Simulation summary

Crystal	Space group	System	Method	Calculated energy gap [eV]	experimental value
Sc4ZrS	C2/c	-	GGA-PBEsol	0.0	-
ordered Sr0.25Ca0.75S	Cmmm, #65	-	DD-PBE0	3.7	-
In5AlP3Sb3	Amm2, #38	under uniaxial strain of +2.4% in the [010] direction, other dimensions fixed	GGA-PBEsol	0.0	-
GeBiTe3	P-31m, #162	-	r²SCANh	0.9	-
TaNbO5	Pm, #6	+1.6% biaxial strain parallel to (001)	GGA-PBEsol	1.5	-
ordered In0.8Al0.2P0.8As0.2	R3m, #160	+1% biaxial strain parallel to (11-20)	r²SCAN	0.8	-
RbErS2	P63/mmc, #194	cell parameters taken from CsErS2	HSE	3.2	-
Fr2CuBr5	P4/mmm, #123	-	r²SCAN+SOC	0.0	-
Ba3V2O8	R-3m, #166	-	r²SCAN	4.1	optical gap = 4.0 eV (rhombohedral, fundamental absorption boundary, optical absorption)
CuInTe2	I-42d	+2% biaxial strain in the (001) plane	mTASK	0.7	unstrained CuInTe2 (I-42d): band gap = 0.95 eV
Nb2TaVSi4Sb4	I4mm, #107	cell parameters taken from Nb2TaVGe4Sb4	GGA-PBEsol	0.0	-
Nb6MoOs	Pmmm	-	AM05	0.0	-
Ba2HfTaO6	P4/mmm, #123	-1% biaxial strain parallel to (110)	BEEF-vdW	0.0	-
WC	P63/mmc	-	SCAN	0.0	WC (P-6m2): band gap = 0 eV (a metal, no gap)
Pb5HgS6	C2/m	+1.6% biaxial strain in the (001) plane	r²SCAN	0.6	-
ZrGe5As8	I-4, #82	-	HSE	0.0	-
Ta2GaC MAX phase	P63/mmc	+2.25% uniaxial strain along [1-100]	r²SCAN	0.0	-
ordered Sn2Ge2H3Cl5	P-1, #2	-	vdW-DF-C09	2.7	-
ZnSiP2	Aem2, #39	cell parameters taken from ZnGeP2	mBJ	0.8	unstrained ZnSiP2 (chalcopyrite, I-42d): band gap = 2.17 eV
B2SbAs	Cm, #8	Cm ordering, 50% unlike pairs	HSE	1.3	-
In3Al3P2As4	P3m1, #156	-	HSE	1.4	-
MgWCo4Ga2	P4/mmm, #123	-	MS0	0.0	-
GaBP2	R3m	-	r²SCAN	0.7	-
LiLa2RuO6	P21/c, #14	+2% strain applied along the [100] axis	PBEsol+DMFT	1.0	-
Co4Ge	C2/c, #15	without spin polarization	r²SCAN	0.0	-
ordered In0.625Al0.375P0.5Sb0.5	R3m, #160	+1.6% biaxial strain parallel to (0001)	r²SCAN	0.0	-
Pt4GeTe5	R-3m, #166	-	HSE	0.0	-
Cs4RhO4	C2/m, #12	-	HSE	2.4	-
C16H48Ge4In2P2	P-1, #2	-	evGW0@r²SCAN	6.1	-
Ti6O	P-31c	-1% biaxial strain in the (0001) plane	r²SCAN	0.0	-
Zn2InAs2	I4/mmm, #139	-	HSEsol+SOC	0.0	-
Y4Hf3	I4/mmm	-	r²SCAN	0.0	-